Task: estimate the r2SCAN-L result for Bi$_2$LaO$_4$I [P4/mmm, No. 123].
Answer: volume 19.7 Å³/atom
When Bi2LaO4I (P4/mmm) is measured, the volume is 19.32 Å³/atom (diffraction).

Q: What does DFT (r2SCAN) give for CuAlO2 [C2/m]?
A: The volume is 9.9 Å³/atom.
Experimentally, CuAlO2 (R-3m) has a volume of 10.04 Å³/atom (diffraction).

Q: What does rev-vdW-DF2 give for LaNiPdAs$_2$ (lanthanum nickel palladium arsenide) [I$\bar{4}$m2, No. 119]?
A: The volume is 18.9 Å³/atom.

Q: What does optB88-vdW give for Ti$_2$SnS$_2$Se$_4$ [C2, No. 5]?
A: The volume is 23.7 Å³/atom.

Task: estimate the r2SCAN+rVV10 result for Si$_3$Ge$_3$N$_8$ [R$\bar{3}$m, No. 166].
Answer: volume 9.0 Å³/atom

Q: What does DFT-LDA give for HgGa7 [Fm-3m]?
A: The volume is 17.9 Å³/atom.

Q: What does AM05 give for CuYOS [P4/nmm, No. 129] (pressure: 5 GPa)?
A: The volume is 14.0 Å³/atom.

Q: What does DFT (r2SCAN) give for HgCdSSe [R3m, No. 160]?
A: The volume is 27.4 Å³/atom.

Task: estimate the DFT (r2SCAN) result for Ti2SnN [R3m].
Answer: volume 14.3 Å³/atom

Q: What does HSE06+D3 give for YHBrI [P6$_3$mc, No. 186] (uniaxial strain ∥ [0001]: -2%)?
A: The volume is 24.4 Å³/atom.

Task: estimate the PBEsol+D3(BJ) result for BiAuOTe [Cmme, No. 67] (pressure: 1.5 GPa).
Answer: volume 20.1 Å³/atom

Q: What does optB88-vdW give for ZrS2 [R-3m]?
A: The volume is 23.4 Å³/atom.

Q: What does DFT (PBEsol) give for the Nb-Ga compound Nb$_3$Ga$_2$ [P4/mbm, No. 127]?
A: The volume is 16.4 Å³/atom.
In experiments on it, the volume is 16.77 Å³/atom (diffraction).

Task: estimate the DFT-LDA result for HfTiPtS6 [P3m1].
Answer: volume 18.6 Å³/atom

Q: What does DFT (PBEsol) give for CdHg5Te6 [P3m1] (+0.8% uniaxial strain along [0001])?
A: The volume is 34.6 Å³/atom.

Q: What does revTPSS give for SiGe [P63mc]?
A: The volume is 21.5 Å³/atom.

Task: estimate the DFT (r2SCAN) result for SrPdF6 [R-3].
Answer: volume 15.2 Å³/atom

Task: estimate the r2SCAN+D3(BJ) result for InBiO$_4$ (indium bismuth oxide) [Cmmm, No. 65] (-0.75% (001) biaxial strain).
Answer: volume 13.1 Å³/atom

Q: What does DFT (PBEsol) give for Mg3Hf2TiIr3Ga3 [Imm2]?
A: The volume is 15.6 Å³/atom.

Task: estimate the DFT (PBEsol) result for orthorhombic ScLaO$_3$ [Pnma, No. 62] (uniaxial strain ∥ [010]: +1.2%).
Answer: volume 13.1 Å³/atom
In experiments on unstrained ScLaO3 (Pnma), the volume is 13.31 Å³/atom (diffraction).

Q: What does SevenNet-0 (machine-learned potential) give for TaV2C2 [R-3m]?
A: The volume is 11.3 Å³/atom.

Task: estimate the PBEsol+D3(BJ) result for Ag2CdSiS4 [Pmn21].
Answer: volume 20.7 Å³/atom

Q: What does PET-OMat-S+D3(BJ) (machine-learned potential) give for ZrSHCl [R3m, No. 160] (uniaxial strain ∥ [1$\bar{1}$00]: -2.4%)?
A: The volume is 16.4 Å³/atom.

Q: What does rev-vdW-DF2 give for RbNaCaH4 [I4mm]?
A: The volume is 18.7 Å³/atom.

Task: estimate the DFT (r2SCAN) result for Zn$_2$LiNaRb$_2$O$_4$ [Cm, No. 8].
Answer: volume 15.1 Å³/atom

Q: What does PET-OMat-S (machine-learned potential) give for Ga$_3$InN$_3$As [Cm, No. 8] (+2% (010) biaxial strain)?
A: The volume is 15.6 Å³/atom.

Task: estimate the DFT (PBEsol) result for LiMgAs (lithium magnesium arsenide) [F$\bar{4}$3m, No. 216].
Answer: volume 19.4 Å³/atom

Q: What does MS1 give for Pd3Au [I4/mmm] (at 8 GPa)?
A: The volume is 14.6 Å³/atom.

Q: What does LAK give for Ir$_2$LaB$_2$N [I4/mmm, No. 139]?
A: The volume is 13.1 Å³/atom.

Q: What does PET-OMat-S (machine-learned potential) give for AlPTe$_3$Se [P1, No. 1]?
A: The volume is 33.0 Å³/atom.

Q: What does mBEEF give for the Zr-Ir-Co-Al compound ZrIrCoAl [F$\bar{4}$3m, No. 216]?
A: The volume is 14.9 Å³/atom.

Task: estimate the DFT (PBEsol) result for the Ca-Li-Pb compound CaLiPb [I4/mmm, No. 139].
Answer: volume 26.4 Å³/atom
When CaLiPb (P-6m2) is measured, the volume is 25.73 Å³/atom (293 K, diffraction).